Calculated properties

SnZrBr6 (R-3)
functional: AM05
remark: without LO-TO splitting
ω_max(Γ): 194 cm-1

GaAl₂N₃ (No. 119), uniaxial [001] strain of -4.5%
functional: DFT-HSE06
calculated band gap Eg: 4.41 eV
lab value: GaAl2N3 (alloy, P63mc): band gap = 4.87 eV (film, optical transmittance and reflectance)

AgI (P-3m1)
functional: r²SCAN+D3(BJ)
remark: without LO-TO splitting
ω_max(Γ): 122 cm-1
lab value: AgI (P63mc): highest zone-centre phonon = 112 cm⁻¹ (nanostructure, Raman scattering)

magnesium boron nitride (No. 123), uniaxial [110] strain of +2.4%
functional: DFT-PBEsol
remark: without LO-TO splitting
ω_max(Γ): 1737 cm-1

AlAu (No. 164), 2/2 superlattice
functional: MS2
electronic density of states near the Fermi level (within about 0.4 eV): 0.359 states/eV per atom

SrV2O6 (C2/m), +0.8% biaxial strain in the (010) plane
functional: r²SCAN0
calculated band gap Eg: 5.08 eV

CrRh₃ (No. 221)
functional: optB88-vdW+SOC
electronic density of states near the Fermi level (within about 0.2 eV): 1.024 states/eV per atom
maximum local spin moment: 1.780 Bohr magnetons
maximum absolute local orbital moment: 0.021 Bohr magnetons

CaIrSn (No. 129), P = 6 GPa
functional: PET-OMAD-S (machine-learned potential)
frequency of the lowest Γ-point optical mode (negative values denote imaginary frequencies): 89.08 cm-1

Zr₃PtCu₂Zn₃ (No. 189)
functional: DFT-HSE06
electronic density of states near the Fermi level (within about 0.2 eV): 0.690 states/eV per atom

MgIn2SnAs4 (I-42m), +1.5% biaxial strain in the (001) plane
functional: DFT-r2SCAN
frequency of the lowest Γ-point optical mode (negative values denote imaginary frequencies): 62.52 cm-1

CdHg₄SeTe₄ (No. 160)
functional: DFT (LDA)
remark: doubtful: it includes the strain energy of another functional's geometry
E_form: -0.18 eV per atom

L12 Pt3Ni (Pm-3m), +6.75% shear strain between [110] and [001]
functional: DFT-HSE06
remark: without LO-TO splitting
ω_max(Γ): 225 cm-1

Ga₃PAsSb (No. 44)
functional: PET-OMat-S (machine-learned potential)
modulus of rigidity (Hill average): 35.09 GPa
Young's modulus (Voigt–Reuss–Hill average): 87.32 GPa
Hill-averaged Poisson ratio: 0.244
empirically estimated Vickers hardness: 5.298 GPa
polycrystalline longitudinal sound velocity: 4.609 km s⁻¹
shear sound speed (polycrystalline): 2.681 km s⁻¹

Cd₂ZnO₃ (No. 9)
functional: DFT-PBEsol
modulus of rigidity (Hill average): 21.96 GPa
Young's modulus (Voigt–Reuss–Hill average): 61.98 GPa
Hill-averaged Poisson ratio: 0.411
polycrystalline longitudinal sound velocity: 4.750 km s⁻¹
shear sound speed (polycrystalline): 1.843 km s⁻¹
ΘD (elastic): 255.2 K

tritin tetroxide (No. 14), uniaxial [001] strain of +2%, laterally clamped
functional: rVV10
energy difference ΔE with respect to the unstrained lattice: 2.409 meV per atom
σ (uniaxial, tension positive): 2.205 GPa

ZnGePAs (R3m), at 2 GPa
functional: DFT (LDA)
frequency of the lowest Γ-point optical mode (negative values denote imaginary frequencies): 64.41 cm-1

HfTiN₂ (No. 166)
functional: r²SCAN+rVV10
electronic density of states near the Fermi level (within about 0.4 eV): 0.379 states/eV per atom

AgAuIn₂Bi₂ (No. 22)
functional: DFT-PBEsol
E_form: -0.03 eV per atom

Au₄In₇Pd (No. 215)
functional: DFT-HSE06
frequency of the lowest Γ-point optical mode (negative values denote imaginary frequencies): 13.26 cm-1

AlB₂P₃ (No. 156), uniaxial [0001] strain of -0.75%
functional: DFT-HSE06
calculated min. direct gap: 2.314 eV
energy difference ΔE with respect to the unstrained lattice: 0.829 meV per atom
σ (uniaxial, tension positive): -2.449 GPa

In₂Al₃As₅ (No. 166)
functional: MACE-MPA-0 (machine-learned potential)
bulk modulus K: 73 GPa

BaSr₂Sb₂ (No. 164)
functional: DFT-r2SCAN
remark: doubtful: two programs disagree under PBEsol
CBM effective mass: 0.60 m_0

HfPtO4 (I41md)
functional: DFT-r2SCAN
frequency of the lowest Γ-point optical mode (negative values denote imaginary frequencies): 87.24 cm-1

CaMgS2 (P4/mmm), +3.6% biaxial strain in the (001) plane
functional: DFT-PBEsol
energy difference ΔE with respect to the unstrained lattice: 22.77 meV per atom
mean in-plane stress σ∥ (positive = tensile): 4.614 GPa

YLuO₃ (No. 155)
functional: DFT-r2SCAN
mass density: 7.362 g/cm³
mean distance to the closest neighbouring atom: 2.208 Å
cell parameter a: 5.709 Å
c: 14.95 Å
average distance from the Lu site to its 6 nearest neighbors: 2.246 Å

AlSnTe₃ (No. 162), (0001) in-plane biaxial strain of -2%
functional: DFT (LDA)
cell volume per atom: 29.7 Å³ per atom

GaIn₄As₃P₂ (No. 160)
functional: GFN1-xTB (tight binding)
cell volume per atom: 26.2 Å³ per atom

TaNb₃Mo₄ (No. 47)
functional: r²SCAN+SOC
electronic density of states near the Fermi level (within about 0.2 eV): 0.583 states/eV per atom

Sr₂IrSnN₂ (No. 47)
functional: SCAN+rVV10
cell volume per atom: 19.4 Å³ per atom

La₃Ga₂ (No. 139), (001) in-plane biaxial strain of +1.5%
functional: r²SCAN+SOC
cell volume per atom: 28.6 Å³ per atom

NaIrSe₂ (No. 164)
functional: DFT-PBEsol
E_form: -0.60 eV per atom

NiAgCu₂ (No. 99)
functional: MACE-MPA-0 (machine-learned potential)
cell volume per atom: 13.3 Å³ per atom